First-principles data

crystal	space group	functional	calculated smallest direct band-gap energy E_g,dir [eV]	measured
BaCu2Se2	I4/mmm	HSE06	1.21	BaCu2Se2 (Pnma): optical gap = 1.8 eV (roughly, at room temperature, by optical transmission and diffuse reflectance, on a polycrystal)